{"formula": "Ni3Sn2Sb2", "sg": "C2/m", "xc": "MACE-MPA-0 (machine-learned potential)", "remark": "without LO-TO splitting", "highest zone-center phonon [cm-1]": 209}
{"formula": "(100)-oriented rutile germanium dioxide surface", "case": "11.1 Å film", "xc": "HSE06", "calculated smallest direct gap [eV]": 3.856, "expt.": "bulk GeO2 (rutile, P42/mnm): band gap 4.6 eV (single crystal, spectroscopic ellipsometry)"}
{"formula": "WMo3Se2Te6", "case": "neutral W on the Te site (W_Te) (site 3 of 6) in a sheet, 24-atom cell", "xc": "rVV10", "height between the outermost atoms [Å]": 11.09, "mean outward shift of the defect site's first shell of neighbours [Å]": -0.033, "largest shift of a host atom [Å]": 0.453}
{"formula": "SrHBr", "sg": "P4/nmm", "case": "(100) surface, 6.3 Å film", "xc": "PBE+D3", "electron affinity [eV]": 1.66}
{"formula": "BaAlBTiO6", "sg": "R3", "xc": "PBE", "shear modulus (Hill average) [GPa]": 23.09, "Young's modulus (Hill average) [GPa]": 63.78, "highest zone-centre vibration of the computed cell [cm⁻¹]": 1086, "Poisson's ratio (Hill average)": 0.381, "longitudinal speed of sound in a polycrystal [km/s]": 5.539, "transverse speed of sound in a polycrystal [km/s]": 2.427}
{"formula": "(11-20)-oriented In3Al2P3As2 surface", "sg": "R3m", "case": "8.2 Å film", "xc": "PBEsol", "ionization potential [eV]": 5.33}
{"formula": "(100)-oriented GaAl2As3 surface", "sg": "I-4m2", "case": "6.0 Å film", "xc": "HSE06@PBE", "calculated band gap [eV]": 0.86}
{"formula": "GaS", "case": "sheet", "xc": "HSE06@PBE", "electron affinity [eV]": 3.47}